First-principles data

| formula | space group | system | method | remark | result | observed |
|---|---|---|---|---|---|---|
| Ge2SbAlS5 | - | two-dimensional structure, +0.8% in-plane biaxial strain | RPBE | doubtful | ionization energy 4.8 eV | - |
| PdNi6AuIn4 | Pmm2 | -0.8% biaxial strain in the (001) plane | PBE | - | longest distance from Pd to its first shell of neighbours 2.576 Å; strain normal to the (001) plane 0.757 % | - |
| monoclinic Y6ScInN8 | #10 | (001)-plane biaxial strain: -0.5% | PET-OMat-S (machine-learned potential) | - | energy relative to the unstrained cell 0.800 meV/atom; mean in-plane stress, positive in tension -1.831 GPa | - |
| GeS | - | sheet, on the lattice of GeSe | PBEsol | - | calculated band gap 1.7 eV | - |
| hexagonal Na6MnTe4 | #186 | in the ferromagnetic phase | SCAN | - | net moment 0.5 μB/atom | - |
| demicheleite-(I) (bismuth sulfoiodide) | - | - | PET-MAD-S 1.6+D3(BJ) (machine-learned potential) | - | volume 31 Å³/atom | volume = 29.62 Å³/atom (diffraction) |
| 1:2 ordered perovskite barium magnesium niobate | - | uniaxially strained by -3.6% along [0001] | PBEsol | - | mean electron mass 0.67 m_e | - |
| hexagonal Li3Sb | P63/mmc | - | B3PW91 | - | calculated smallest direct gap 2.989 eV | Li3Sb (Fm-3m): smallest direct gap = 3.1 eV (film, optical) |